## CuMg2InSe4 (space group Cm)
r2SCAN+rVV10 results
V/N: 25.1 A^3/atom

## AgPN2 (space group I-42d)
r2SCAN+rVV10 results
V/N: 10.9 A^3/atom

## rubidium palladium selenide RbPd2Se3 (space group P-3m1)
r2SCAN results
V/N: 27.2 A^3/atom

## chalcopyrite MgSnAs2
r2SCANh results
V/N: 27.4 A^3/atom

## cesium nickel iron fluoride CsNiFeF6 (space group Imma)
r2SCAN+U results
V/N: 15.5 A^3/atom

## Y3Zr2N4 (space group C2/m)
r2SCAN results
V/N: 15.2 A^3/atom

## HoFe2Si2 (space group I4/mmm)
r2SCAN results
V/N: 15.4 A^3/atom

## Al2HfF6 (space group P-3m1)
HSE06+D3 results
V/N: 17.1 A^3/atom

## zirconium bismuth hydride ZrBiH (space group P-6m2)
optB86b-vdW results
V/N: 17.2 A^3/atom

## potassium tetrabromoindate (space group Pnna)
HSE06+D3 results
V/N: 34.0 A^3/atom
observed: volume 35.49 Å³/atom (diffraction)

## magnesium gallium chromium sulfide Mg2GaCr3S8 (space group R-3m)
r2SCAN results
V/N: 19.0 A^3/atom

## nickel aluminum oxide Ni3AlO6 (space group P-3m1)
r2SCAN results
V/N: 9.8 A^3/atom

## tantalum gallium arsenide Ta5Ga2As (space group Fmmm)
r2SCAN+rVV10 results
V/N: 16.3 A^3/atom

## MgCdTeSe (space group R3m)
HSE06+D3 results
V/N: 29.3 A^3/atom

## scandium rhodium carbide Sc3RhC4 (space group C2/m)
r2SCAN results
V/N: 11.6 A^3/atom
observed: volume 11.55 Å³/atom (diffraction)

## LaSiBO5 stillwellite (space group P3_1)
HSE06 results
V/N: 11.5 A^3/atom
observed: volume 11.33 Å³/atom (diffraction)

## MgZr(BO3)2 (space group R-3)
r2SCAN results
V/N: 9.9 A^3/atom

## lanthanum technetium oxide La6TcO12 (space group R-3)
r2SCAN results
V/N: 16.0 A^3/atom

## Ag2Al2Te3Se (space group C2)
HSEsol results
V/N: 28.3 A^3/atom

## Ge3Te4 (space group R-3m)
vdW-DF3-opt2 results
V/N: 27.4 A^3/atom

## CdAs2 (space group P-3m1)
r2SCAN+D4 results
V/N: 21.6 A^3/atom

## spinel zinc gallium oxide
r2SCAN results
V/N: 10.3 A^3/atom

## intermetallic Rh7Pd (space group Fm-3m)
r2SCAN results
V/N: 13.9 A^3/atom

## La3Ge2Cl (space group C2/m)
r2SCAN results
V/N: 29.9 A^3/atom

## intermetallic Cu7In (space group Fm-3m)
r2SCAN results
V/N: 12.7 A^3/atom

## scandium nitride Sc6N5 (space group C2/m)
r2SCAN results
V/N: 12.6 A^3/atom

## PbCuAsO4 (space group P2/c)
HSE06+D3 results
V/N: 15.9 A^3/atom

## scandium titanium oxide ScTiO (space group P3m1)
r2SCAN results
V/N: 13.6 A^3/atom

## titanium gallium silicide Ti2GaSi3 (space group C2)
r2SCAN results
V/N: 14.6 A^3/atom

## Sc6SeS3 (space group P2_1/m)
r2SCAN results
V/N: 19.6 A^3/atom

## copper beryllium tin sulfide Cu2BeSnS4 (space group I-4)
r2SCAN results
V/N: 18.4 A^3/atom

## Tb2Ni3B6 (space group Cmmm)
r2SCAN results
V/N: 10.5 A^3/atom